{"formula": "SrCa2Au", "sg": "No. 99", "case": "neutral Au antisite on the Ca site (Au_Ca) (next to 4 Au, 8 Ca and 1 Sr), 32 atoms per supercell, pure elements as reference", "xc": "rMS-RPBEl", "remark": "doubtful: it includes the strain energy of another functional's geometry", "defect formation enthalpy ΔH_f [eV]": -0.22}
{"formula": "CdZn5SeTe5", "sg": "P3m1", "case": "I substituting for Se, 1 in 4", "xc": "r2SCAN", "remark": "doubtful: the moment doesn't fit the electron count, so bands are partly filled on this k-mesh", "M_tot per cell [Bohr magnetons]": 0.778, "maximum local spin moment [Bohr magnetons]": 0.043}
{"formula": "Hf2Ti2BiSb", "sg": "No. 107", "xc": "SevenNet-0 (machine-learned potential)", "bulk modulus K [GPa]": 113}
{"formula": "YAu2Al2", "sg": "No. 139", "case": "(100) facet, 4.1 Å thin film", "xc": "PBEsol", "near-Fermi-level density of states (DOS, window half-width ≈ 0.2 eV) [states/eV per atom]": 1.205}
{"formula": "FeAlO4", "sg": "No. 109", "case": "neutral vacancy on the Al sublattice (V_Al), periodic cell with 36 atoms", "xc": "PBEsol", "remark": "not the ground state; doubtful: the moment doesn't fit the electron count, so bands are partly filled on this k-mesh", "M_tot per cell [Bohr magnetons]": 16.11, "maximum local spin moment [Bohr magnetons]": 2.012}
{"formula": "PtGeS2Se", "sg": "No. 12", "case": "neutral vacancy on the S sublattice (V_S) (2-fold site), 30 atoms per supercell, pure elements as reference", "xc": "HSE06", "remark": "doubtful: it includes the strain energy of another functional's geometry", "defect formation enthalpy ΔH_f [eV]": 2.09}
{"formula": "cobalt distannide (CoSn2)", "sg": "No. 140", "case": "Pb substituting for Sn (Pb_Sn), site fraction 1/16", "xc": "r²SCAN+rVV10", "near-Fermi-level density of states (DOS, window half-width ≈ 0.4 eV) [states/eV per atom]": 0.490}
{"formula": "Zn2GeSiP4", "sg": "I-4", "case": "B substituting for Si, 1 in 4", "xc": "r2SCAN", "substitutional energy [eV]": 1.38}
{"formula": "Li2TiN2", "sg": "No. 164", "xc": "r2SCAN", "volume per atom [Å³/atom]": 8.7}
{"formula": "BeZnS2", "case": "film with its surfaces parallel to the (010) planes, ~7 Å thick ({110} of the parent cubic lattice), outermost S replaced by Se", "xc": "HSEsol", "conduction band minimum below the vacuum level [eV]": 3.00}
{"formula": "ordered Zr2.5Ti0.5Zn2", "sg": "No. 123", "case": "(110) facet, 4.6 Å thin film", "xc": "HSE12", "computed electronic band gap [eV]": 0.00}
{"formula": "NbMnRuIr", "sg": "No. 216", "case": "(110) facet, 8.7 Å thin film", "xc": "TM", "near-Fermi-level density of states (DOS, window half-width ≈ 0.2 eV) [states/eV per atom]": 0.729, "spin polarisation in the vicinity of the Fermi level [%]": 22.44, "maximum local spin moment [Bohr magnetons]": 3.793}
{"formula": "WPO5", "sg": "No. 15", "case": "S substituting for O (S_O) (site 1 of 3), site fraction 1/20", "xc": "r²SCAN+D3(BJ)-ATM", "near-Fermi-level density of states (DOS, window half-width ≈ 0.4 eV) [states/eV per atom]": 0.313}
{"formula": "ordered LaSe0.8S0.2", "sg": "No. 139", "case": "(100) facet, 6.3 Å thin film", "xc": "r2SCAN", "remark": "doubtful", "near-Fermi-level density of states (DOS, window half-width ≈ 0.2 eV) [states/eV per atom]": 0.542}
{"formula": "LiAgCl2", "sg": "P-4m2", "case": "S substituting for Cl, 1 in 16", "xc": "HSE06", "computed largest gap near E_F [eV]": 2.157, "computed energy separation between the highest filled and lowest empty states [eV]": 1.630, "M_tot per cell [Bohr magnetons]": 1, "maximum local spin moment [Bohr magnetons]": 0.464}
{"formula": "Cu6SnWSe8", "sg": "No. 119", "case": "Zn substituting for Cu (Zn_Cu), site fraction 1/12", "xc": "HSE06", "remark": "doubtful: a missing or small moment may come from starting with too little spin, or none", "computed largest gap near E_F [eV]": 0.780, "computed energy separation between the highest filled and lowest empty states [eV]": 0.000, "M_tot per cell [Bohr magnetons]": 0.000, "maximum local spin moment [Bohr magnetons]": 0.000}
{"formula": "CaCu2Ge", "sg": "No. 194", "xc": "rev-vdW-DF2", "near-Fermi-level density of states (DOS, window half-width ≈ 0.4 eV) [states/eV per atom]": 0.369}
{"formula": "ordered W0.75Mo1.25N", "sg": "No. 25", "case": "neutral vacancy on the W sublattice (V_W) (site 1 of 3), 24 atoms per supercell, pure elements as reference", "xc": "AM05", "remark": "doubtful: it includes the strain energy of another functional's geometry", "defect formation enthalpy ΔH_f [eV]": 1.19}
{"formula": "K2Pb2AsSb", "sg": "P3m1", "case": "(11-20) surface, 4.4 Å film", "xc": "r2SCAN", "IP [eV]": 2.64}
{"formula": "LuVO4", "sg": "C2/c", "case": "Se substituting for V, 1 in 4", "xc": "PBEsol+U", "remark": "doubtful", "computed largest gap near E_F [eV]": 1.145, "experiment": "undoped LuVO4 (I41/amd): band gap 3.8 eV (single crystal)"}
{"formula": "TiCu2Al", "sg": "No. 194", "xc": "PBEsol+DMFT", "largest persistent d-electron local moment in the paramagnet [Bohr magnetons]": 0.173, "maximum equal-time d-shell moment [Bohr magnetons]": 1.671}
{"formula": "PdNi2Sn4", "sg": "C2/m", "xc": "SG4", "near-Fermi-level density of states (DOS, window half-width ≈ 0.2 eV) [states/eV per atom]": 0.384}
{"formula": "AlB3As4", "sg": "No. 160", "case": "Te substituting for As (Te_As) (site 4 of 4), site fraction 1/16", "xc": "HSE06", "remark": "doubtful: it includes the strain energy of another functional's geometry", "substitutional energy [eV]": 2.18}
{"formula": "HfSnPtS6", "sg": "No. 156", "case": "Pb substituting for Sn (Pb_Sn), site fraction 1/4", "xc": "HSE06+D3", "computed largest gap near E_F [eV]": 0.834, "computed energy separation between the highest filled and lowest empty states [eV]": 0.834}
{"formula": "L12 CrPt3", "sg": "No. 221", "xc": "r2SCAN", "total magnetic moment per atom [μ_B/atom]": 0.73, "experiment": "saturation moment per atom 0.63 μB (spontaneous magnetization)"}
{"formula": "VTe5", "sg": "No. 63", "case": "two-dimensional (2D) nanosheet, 1 ML", "xc": "r²SCAN+D3(BJ)", "near-Fermi-level density of states (DOS, window half-width ≈ 0.2 eV) [states/eV per atom]": 0.160, "maximum local spin moment [Bohr magnetons]": 1.606}
{"formula": "Nb3V", "sg": "Fm-3m", "case": "(110) surface, 9.1 Å film", "xc": "r2SCAN", "computed electronic band gap [eV]": 0.00}
{"formula": "CoNi2Te2", "sg": "No. 72", "case": "(010) facet, 5.2 Å thin film", "xc": "HSE06", "WF [eV]": 4.66}
{"formula": "ZrGeSeTe3", "sg": "Cmc21", "case": "sheet, 2 layers", "xc": "r²SCAN+D3(BJ)", "electron band mass [m_e]": 0.49}
{"formula": "Zr3TiVAg", "sg": "No. 139", "xc": "WC", "remark": "doubtful", "total magnetic moment per atom [μ_B/atom]": 0.06}
{"formula": "CuPtF6", "sg": "No. 148", "case": "(10-10) facet, 5.8 Å thin film", "xc": "LDA", "remark": "doubtful: it includes the strain energy of another functional's geometry", "specific surface energy [J m⁻²]": 0.86}
{"formula": "WTi2VO8", "sg": "No. 65", "xc": "optPBE-vdW", "remark": "not the ground state; doubtful: it includes the strain energy of another functional's geometry", "E_form [eV per atom]": -2.82}